Simulation summary

Experiment gives AlGaO3 (alloy, R-3c) a band gap of 6.45 eV (film, XPS energy-loss onset). With DFT-PBE, we obtain for the (11-20) facet of rhombohedral aluminum gallium oxide (AlGaO3) (R3c, rhombohedral) (slab thickness = 9.7 Å) a computed band gap of 2.37 eV.
With DFT-PBE, we obtain for the (100) facet of orthorhombic titanium molybdenum nitride (Ti3MoN2) (Imm2, orthorhombic) (slab thickness = 6.2 Å) a computed band gap of 0.00 eV.
Measurements on bulk Si (4-layer polytype, P63/mmc) find a band gap of 1.2 eV (optical transmission). Calculations on the (10-10) surface of hexagonal diamond Si (P63/mmc) (10.0 Å film, hydrogen-capped) with DFT-PBE yield a computed band gap of 0.83 eV.
With PBEsol0, we obtain for tetragonal hafnium zirconium titanium oxide (Hf2ZrTiO8) (I-4, tetragonal) a computed band gap of 5.85 eV.
With HSE06@PBE, we obtain for monoclinic BaSrHfSnO6 (P2/m, monoclinic) a computed band gap of 5.23 eV.
Calculations on cubic sodium lead rhenium oxide (NaPb2ReO6) (Fm-3m, cubic) with HSE06@PBE yield a computed band gap of 2.98 eV.
With DFT-r2SCAN, we obtain for the hexagonal HCdOCl(11-20) surface (P6_3mc, hexagonal) (slab thickness = 5.5 Å) a computed band gap of 3.49 eV.
Calculations on the FeB-type YPt(010) surface (Pnma, orthorhombic) (slab thickness = 6.7 Å) with DFT-PBE yield a computed band gap of 0.00 eV.
With PBE0@PBE, we obtain for a thin (110)-oriented layer of indium(III) phosphide (≈8 Å thick, P → As substitution at the outermost P sites) a computed band gap of 2.44 eV.
When CdTe (F-43m) is measured, the band gap is 1.44 eV (cubic, direct). Calculations on zinc-blende cadmium telluride (F-43m, cubic) with B3LYP yield a computed band gap of 1.71 eV.
As measured, bulk AgInS2 (chalcopyrite, I-42d) has a band gap of 1.9 eV. Calculations on the tetragonal AIS(110) surface (slab thickness = 6.2 Å) with HSE06@PBE yield a computed band gap of 2.51 eV.
In experiments on BAs (F-43m), the band gap is 1.81 eV (cubic). Calculations on cubic boron arsenide (F-43m, cubic) with DFT-HSE06 yield a computed band gap of 1.92 eV.
Calculations on the (11-20) surface of BaAgAs (P63/mmc) (9.1 Å film) with DFT-PBEsol yield a computed band gap of 0.48 eV.
Calculations on AlIn2GaSe4 (I222) with mBJ (remark: doubtful: so small a gap may close between the k-points) yield a computed band gap of 0.10 eV.
Measurements on bulk AgInO2 (α, delafossite, R-3m) find a band gap of 1.92 eV. With DFT-PBEsol, we obtain for the delafossite silver indium oxide(11-20) surface (R-3m, rhombohedral) (slab thickness = 9.9 Å) a computed band gap of 0.44 eV.
With r2SCAN+D3(BJ), we obtain for the delafossite copper indium oxide(10-10) surface (slab thickness = 5.8 Å) a computed band gap of 0.00 eV.